First-principles data

Ni2Cu5 in R-3m
functional: LDA
density of states within about 0.2 eV of the Fermi level: 0.523 states/eV per atom

cobalt silicide Co2Si in P63/mmc, P = 6 GPa
functional: PBEsol
density of states within about 0.2 eV of the Fermi level: 0.850 states/eV per atom

tungsten vanadium nitride WVN2 in Pmm2, keeping the NbVN2 lattice
functional: PBEsol
density of states within about 0.2 eV of the Fermi level: 0.495 states/eV per atom
mean Fermi velocity: 3.840 10⁵ m/s

Mn-Sn compound Mn3Sn in P63/mmc, ferromagnetically ordered
functional: RPBE
density of states within about 0.2 eV of the Fermi level: 0.869 states/eV per atom
spin polarisation near the Fermi level: -5.18 %
largest spin moment on one atom: 1.756 μB
observed: Mn3Sn (P63/mmc): ordered moment 2.54 μB (single crystal, for Mn, single-crystal neutron diffraction at 300 K)

ScFeGe in P-62m, +1% biaxial strain in the (10-10) plane
functional: MS2
density of states within about 0.2 eV of the Fermi level: 0.640 states/eV per atom
spin polarisation near the Fermi level: -24.62 %
largest spin moment on one atom: 2.375 μB
observed: ScFeGe (P-62m): ordered moment 0.53 μB (for Fe, at 4 K, by neutron diffraction, on a single crystal)

lead niobium titanium oxide Pb2NbTiO6 in P4/mmm, uniaxial [110] strain of +3%
functional: PBE
density of states within about 0.2 eV of the Fermi level: 0.257 states/eV per atom
largest spin moment on one atom: 0.000 μB
energy relative to the unstrained cell: 5.914 meV/atom
uniaxial stress, positive in tension: 5.163 GPa

CoIrNiSi6 in P3m1
functional: LDA
density of states within about 0.2 eV of the Fermi level: 0.239 states/eV per atom

InHf2C MAX phase
functional: WC
density of states within about 0.2 eV of the Fermi level: 0.248 states/eV per atom

Sr-Ti-Ni-Zn compound SrTiNi2Zn in Amm2
functional: optB86b-vdW
density of states within about 0.2 eV of the Fermi level: 0.863 states/eV per atom

tin copper oxide SnCuO2 in P4mm
functional: r²SCAN+rVV10
density of states within about 0.2 eV of the Fermi level: 0.330 states/eV per atom
mean Fermi velocity: 4.027 10⁵ m/s

TaNb2N3 in P-3m1
functional: PBE
density of states within about 0.2 eV of the Fermi level: 0.458 states/eV per atom

hafnium vanadium oxide HfVO4 in Cmmm, -1.5% strain along [001], no Poisson relaxation
functional: PBE
density of states within about 0.2 eV of the Fermi level: 0.547 states/eV per atom
spin polarisation near the Fermi level: 100 %
largest spin moment on one atom: 1.024 μB
energy relative to the unstrained cell: 3.795 meV/atom
uniaxial stress, positive in tension: -6.474 GPa